Benchmark for GaNb4S8 (F-43m)

### Band gap
| source | value | notes |
|---|---|---|
| HSE06, on the r2SCAN structure | 0.00 eV | calculated |
| r2SCAN+D3 | 0.00 eV | calculated |
| HSE06+D3 | 0.00 eV | calculated |
| DFT-PBE | 0.00 eV | calculated |
| DFT (LDA) | 0.00 eV | calculated |
| vdW-DF2 | 0.00 eV | calculated |
| DFT-PBEsol | 0.00 eV | calculated |
| HSEsol | 0.00 eV | calculated |
| TM | 0.00 eV | calculated |
| r2SCAN-L | 0.00 eV | calculated |
| PBE0 | 0.00 eV | calculated |
| DFT-HSE06 | 0.00 eV | calculated |
| WC | 0.00 eV | calculated |
| DFT-r2SCAN | 0.00 eV | calculated |
| experiment | 0.13 eV | cubic lacunar spinel, single crystal, 300 K, infrared reflectivity |

### Lattice constant a
| source | value | notes |
|---|---|---|
| revPBE | 10.14 Å | calculated |
| B3LYP | 10.16 Å | calculated |
| revTPSS | 9.997 Å | calculated |
| PBE0 | 9.982 Å | calculated |
| DFT-PBE | 10.07 Å | calculated |
| AM05 | 9.933 Å | calculated |
| DFT-HSE06 | 9.986 Å | calculated |
| r2SCANh | 10.01 Å | calculated |
| vdW-DF2 | 10.32 Å | calculated |
| DFT-PBEsol | 9.918 Å | calculated |
| optB88-vdW | 10.05 Å | calculated |
| DFT-r2SCAN | 10.03 Å | calculated |
| DFT (LDA) | 9.84 Å | calculated |
| SCAN | 10.02 Å | calculated |
| experiment | 9.987 Å | 50 K, diffraction |

### Volume
| source | value | notes |
|---|---|---|
| DFT (LDA) | 18.32 Å³/atom | calculated |
| DFT-r2SCAN | 19.42 Å³/atom | calculated |
| LAK | 20.35 Å³/atom | calculated |
| AM05 | 18.85 Å³/atom | calculated |
| r2SCANh | 19.28 Å³/atom | calculated |
| optB86b-vdW | 19.15 Å³/atom | calculated |
| r2SCAN+rVV10 | 19.16 Å³/atom | calculated |
| DFT-PBE | 19.63 Å³/atom | calculated |
| PBE0 | 19.13 Å³/atom | calculated |
| DFT-PBEsol | 18.74 Å³/atom | calculated |
| DFT-HSE06 | 19.15 Å³/atom | calculated |
| RPBE | 20.23 Å³/atom | calculated |
| optB88-vdW | 19.53 Å³/atom | calculated |
| r2SCAN0 | 19.43 Å³/atom | calculated |
| experiment | 19.14 Å³/atom | 293 K, diffraction |